compound & space group & functional & remark & maximum zone-center phonon frequency (no LO-TO splitting) [1/cm] & expt. \\
\hline
Ca$_{2}$MoN$_{3}$ & #2 & r2SCAN & without LO-TO splitting & 900 & - \\
Ba$_{2}$Cu$_{2}$Te$_{2}$S & #12 & r²SCAN+rVV10 & without LO-TO splitting & 260 & - \\
N$_{2}$TeSe$_{2}$ & #12 & r²SCAN+rVV10 & without LO-TO splitting & 2397 & - \\
Zn$_{5}$TeSe$_{4}$ & #119 & r2SCAN & without LO-TO splitting & 235 & - \\
NH$_{4}$V$_{3}$O$_{7}$ & #2 & r²SCAN+U+rVV10 & without LO-TO splitting & 3450 & - \\
CaAgP & #189 & r2SCAN & without LO-TO splitting & 269 & - \\
Ba$_{2}$Sr$_{2}$Bi$_{2}$O & #139 & r²SCAN+rVV10 & without LO-TO splitting & 247 & - \\
Sc$_{2}$SeS$_{2}$ & #71 & r2SCAN & without LO-TO splitting & 327 & - \\
Sr-åkermanite (Sr$_{2}$MgSi$_{2}$O$_{7}$) & - & r2SCAN & without LO-TO splitting & 1007 & highest zone-centre phonon = 1006 cm⁻¹ (powder, FT-IR absorption in KBr discs) \\
Ge$_{3}$Si & #115 & r2SCAN & without LO-TO splitting & 402 & - \\
sodalite-type Li$_{4}$Be$_{3}$(AsO$_{4}$)$_{3}$Cl & - & r2SCAN & without LO-TO splitting & 937 & - \\
BaAlGeF & #129 & r2SCAN & without LO-TO splitting & 334 & - \\
CsVF$_{4}$ & #13 & r²SCAN+U & without LO-TO splitting & 603 & - \\
SrPd$_{3}$O$_{4}$ & #223 & r2SCAN & without LO-TO splitting & 535 & - \\
Li$_{2}$Cu$_{2}$TeO$_{6}$ & #12 & r2SCAN & without LO-TO splitting & 686 & - \\
BaPd(IO$_{3}$)$_{4}$ & #1 & r2SCAN & without LO-TO splitting & 809 & - \\
CrP$_{3}$O$_{9}$ & #15 & r²SCAN+U & has imaginary modes; without LO-TO splitting & 1336 & - \\
RbFe3(SeO4)2(OH)6 & R-3m & r²SCAN+U & without LO-TO splitting & 3604 & - \\
SrIrV$_{2}$O$_{8}$ & #164 & r2SCAN & has imaginary modes; without LO-TO splitting & 965 & - \\
BaSrZn$_{2}$F$_{8}$ & #82 & r2SCAN & without LO-TO splitting & 481 & - \\
monoclinic CaGe$_{2}$O$_{5}$ & - & r2SCAN & without LO-TO splitting & 876 & - \\
Ag$_{2}$GeO$_{3}$ & #19 & r2SCAN & without LO-TO splitting & 810 & - \\
MnHfO$_{3}$ & #148 & r²SCAN+U & without LO-TO splitting & 656 & - \\
MgCdTe2 & Amm2 & r²SCAN+rVV10 & without LO-TO splitting & 272 & - \\